DFT results

cubic HoAs (Fm-3m, cubic) by GGA-PBEsol (remark: not the ground state) → theoretical band gap Eg 0.00 eV
wurtzite InN (P63mc), -1% biaxial strain in the (11-20) plane by PBE+D3(BJ) → theoretical band gap Eg 0.00 eV; vs measured: unstrained InN (wurtzite, P63mc): band gap 0.69 eV (298 K)
monoclinic KCuH2O2 (C2, monoclinic) by HSE → theoretical band gap Eg 4.10 eV
cubic LiBaLaTeO6 (F-43m, cubic), under 16 GPa pressure by HSE06@PBE → theoretical band gap Eg 5.91 eV
rhombohedral Zr6NbN7 (R-3m, rhombohedral), -1.5% biaxial strain parallel to (0001) by GGA-PBE → theoretical band gap Eg 0.00 eV
tetragonal BaTiO3 (P4mm, tetragonal), +1.5% biaxial strain parallel to (001) by GW (G0W0 from PBEsol) → theoretical band gap Eg 3.30 eV; vs measured: unstrained BaTiO3 (P4mm): band gap 3.25 eV
monoclinic Be2Zn2STe3 (Cm, monoclinic) by PBE0@PBE → theoretical band gap Eg 2.88 eV
rhombohedral Sb2Te3 (R-3m, rhombohedral) by HSE06+D3(BJ) (remark: doubtful: the step to a band edge, which was taken from another method's bands, may not hold here) → theoretical band gap Eg 0.00 eV; vs measured: band gap 0.2 eV (layered quintuple-layer structure, scanning tunneling spectroscopy)
trigonal TaNbC (P3m1, trigonal), -3% biaxial strain parallel to (11-20) by GGA-PBE → theoretical band gap Eg 0.00 eV
monoclinic SnGeTe2 (P21/m, monoclinic) by LDA → theoretical band gap Eg 0.20 eV
monoclinic TaWS2Te2 (Cm, monoclinic) by r2SCAN+D3(BJ) → theoretical band gap Eg 0.00 eV
monoclinic SnPbGa2P2As2 (Cm, monoclinic) by r²SCAN → theoretical band gap Eg 0.00 eV